At the HSE06 level, the (105) surface of Ag3InAl2Se6 (I-4) (ending in AlSe over Se, from the bulk band edges) shows an ionization energy of 6.31 eV.
When Cu2O (Pn-3m) is measured, the ionisation energy is 5.15 eV (photoemission threshold). According to r²SCAN, the (1 1 0) surface of cuprite (cuprous oxide) (a half-occupied layer of Cu termination above CuO, from the bulk band edges) has an ionization energy of 4.61 eV.
At the HSE06 level, the (0 0 1) surface of CsOH·3H$_{2}$O (P2$_{1}$/c) (CsH termination above O, from the bulk band edges) shows an ionization energy of 6.19 eV.
As measured, ZrSe0.5S1.5 (alloy, P-3m1) has an ionisation energy of 6.74 eV ((001) face, photoemission threshold). According to HSE06, the (2 0 1) surface of ordered ZrSe$_{0.5}$S$_{1.5}$ (C2/m) (S termination above S, Zr, S and Zr, from the bulk band edges) has an ionization energy of 6.86 eV.
At the HSE06 level, the (011) surface of LiTaO3 (Pnma) (ending in half a plane of O over half a plane of Li, half a plane of O and TaO, from the bulk band edges) shows an ionization energy of 8.76 eV.
At the r²SCAN level, the (0 0 1) surface of potassium dimolybdate (K$_{2}$Mo$_{2}$O$_{7}$) (P-1) (O termination above K, from the bulk band edges) shows an ionization energy of 6.70 eV.
At the HSE06 level, the (10-11) surface of CaIr$_{2}$O$_{6}$ (P-31m) (O termination above O and Ir, from the bulk band edges) shows an ionization energy of 6.33 eV.
At the HSE06 level, the (0 0 1) surface of Cu$_{2}$Al$_{2}$TeS$_{3}$ (C2) (Cu termination above Te, from the bulk band edges) shows an ionization energy of 5.80 eV.
At the HSE06 level, the (110) face of triclinic CdKGeAs2 (No. 2) (outermost layer Cd, subsurface As, from the bulk band edges) shows an ionization energy of 4.01 eV.
According to r²SCAN, the (1 1 -1) surface of Zn$_{2}$Si$_{2}$As$_{3}$P (C2) (ZnSiAsP termination above ZnAs, from the bulk band edges) has an ionization energy of 5.27 eV.
At the HSE06 level, the (1 0 2) surface of SrAgSF (P4/nmm) (AgF termination above S, from the bulk band edges) shows an ionization energy of 5.07 eV.
At the HSE06 level, the (3 1 1) surface of NaCl-type lanthanum nitride (a half-occupied layer of La termination above N, from the bulk band edges) shows an ionization energy of 2.47 eV.
At the r²SCAN level, the (001) surface of Sr2ZnN2 (I4/mmm) (ending in Sr over N, from the bulk band edges) (remark: The ionisation energy lies outside the usual range, so it may be wrong) shows an ionization energy of 1.66 eV.
According to HSE06, the (1 1 0) surface of barium nickel fluoride (BaNiF$_{4}$) (Cmc2$_{1}$) (F termination above Ni, from the bulk band edges) has an ionization energy of 7.72 eV.
According to r²SCAN, the (1 1 -1) surface of CuGaSeS (Cc) (Se termination above Ga, Se and Ga, from the bulk band edges) has an ionization energy of 5.14 eV.
At the r2SCAN+rVV10 level, the (0 0 1) surface of Ag$_{2}$CdSiTe$_{2}$Se$_{2}$ (C2) (a half-occupied layer of Cd termination above Te, from the bulk band edges) shows an ionization energy of 5.33 eV.
According to r2SCAN+rVV10, the (100) surface of CsEuBr3 (Pnma) (ending in 2 Br over Cs, from the bulk band edges) has an ionization energy of 3.74 eV.
At the r²SCAN level, the (10-11) surface of SrRh$_{2}$O$_{6}$ (P-31m) (2 O termination above Rh, from the bulk band edges) shows an ionization energy of 5.89 eV.
According to HSE06, the (1 0 -1) surface of K$_{2}$Co(CO$_{3}$)$_{2}$·4H$_{2}$O (P2$_{1}$/c) (2 H termination above a half-occupied layer of O$_{4}$H$_{4}$, O and KC, from the bulk band edges) has an ionization energy of 5.78 eV.
According to r²SCAN, the (1 0 0) surface of YCuO$_{3}$ (Pnma) (2 O termination above Y, from the bulk band edges) has an ionization energy of 6.14 eV.
At the HSE06 level, the (1 1 1) surface of gadolinium titanate (Gd$_{2}$Ti$_{2}$O$_{7}$) (C2/m) (O termination above GdO, from the bulk band edges) shows an ionization energy of 7.14 eV.
At the r2SCAN+rVV10 level, the (1 0 0) surface of C$_{8}$H$_{10}$K$_{2}$N$_{2}$Zn (C2/c) (a half-occupied layer of K termination above H, from the bulk band edges) shows an ionization energy of 5.79 eV.
According to r²SCAN, the (1 0 -1) surface of YIrO$_{4}$ (P2$_{1}$/c) (a half-occupied layer of O termination above a half-occupied layer of O and O, from the bulk band edges) has an ionization energy of 5.68 eV.
At the r²SCAN level, the (1 0 0) surface of ordered In$_{0.5}$Al$_{0.5}$N (Pna2$_{1}$) (InN termination above Al, from the bulk band edges) shows an ionization energy of 5.84 eV.
At the HSE06 level, the (1 0 1) surface of SrAgVO$_{4}$ (P2$_{1}$/m) (O termination above 3 O, from the bulk band edges) shows an ionization energy of 7.00 eV.
At the r²SCAN level, the (0 0 1) surface of Hf$_{3}$SnO$_{8}$ (P2) (2 O termination above HfSn, from the bulk band edges) shows an ionization energy of 7.62 eV.
According to r²SCAN, the (0 1 1) surface of La$_{3}$BiO$_{7}$ (Cmcm) (O termination above 2 O, from the bulk band edges) has an ionization energy of 5.89 eV.
As measured, ZnTe (F-43m) has an ionisation energy of 5.79 eV. At the HSE06 level, the (10-11) surface of ZnTe (P6422) (ending in half a plane of Zn over Zn and Te, from the bulk band edges) shows an ionization energy of 5.39 eV.
At the r2SCAN+rVV10 level, the (1 0 0) surface of ordered Hg$_{0.25}$Cd$_{0.75}$Te (P-43m) (Cd (out of HgCd) termination above 2 Te, from the bulk band edges) shows an ionization energy of 5.22 eV.
According to r²SCAN, the (0 0 1) surface of Rb$_{2}$Gd$_{4}$Cu$_{4}$S$_{9}$ (C2/m) (RbCuS termination above S, from the bulk band edges) has an ionization energy of 3.87 eV.
According to r²SCAN, the (1 0 0) surface of Ta$_{2}$Ni$_{3}$S$_{8}$ (Pbam) (S termination above Ni, S, S, Ta and S, from the bulk band edges) has an ionization energy of 5.73 eV.
At the HSE06 level, the (1 1 0) surface of SrRh$_{2}$F$_{11}$ (I4/mcm) (RhF$_{4}$ termination above F, from the bulk band edges) shows an ionization energy of 6.53 eV.